Simulation summary

Formula	Space group	System	measured	Method	Remark	Theoretical VBM–CBM gap [eV]
Zr6GaSn	P-6m2, #187	-3% biaxial strain in the (0001) plane	-	DFT-PBE	-	0.0
Ta3Nb3Pb2	R32, #155	+2.4% biaxial strain in the (0001) plane	-	DFT-PBE	-	0.0
A15 Nb3Pt	-	+1% biaxial strain in the (001) plane	unstrained Nb3Pt (A15, Pm-3n): band gap = 0 eV (a metal, no gap)	DFT-r2SCAN	-	0.0
Zn3GeO4	R3m, #160	-	-	rVV10	doubtful: the gap is so narrow that the bands may be crossed or inverted	0.1
aluminium (Al)	Fm-3m, #225	-	band gap = 0 eV (a metal, no gap)	PBEsol+D3(BJ)	-	0.0
boron nitride (BN)	P-6m2, #187	+1% biaxial strain in the (0001) plane	unstrained BN (P-6m2): optical gap = 6.04 eV (deep-UV cryogenic micro-photoluminescence of the exciton)	DFT-HSE06	-	5.6
BaSrZr2O6	P4/mmm	at 3 GPa	-	DFT-r2SCAN	-	3.8
PbSnSSe	P4/mmm, #123	+2% uniaxial strain along [110], other dimensions held	-	DFT-PBE	-	0.0
HfCoGe2Si2	R3m, #160	-	-	optB88-vdW	-	0.0
LiBiTi2O6	R3	+1% biaxial strain in the (0001) plane	-	DFT-PBE	-	2.8
Ga5Al3N8	P3m1	+1% uniaxial strain along [1-100]	-	HSE06@PBE	-	3.7
Hf2SSe3	-	free-standing 2D crystal	-	PBE+D3(BJ)	-	0.5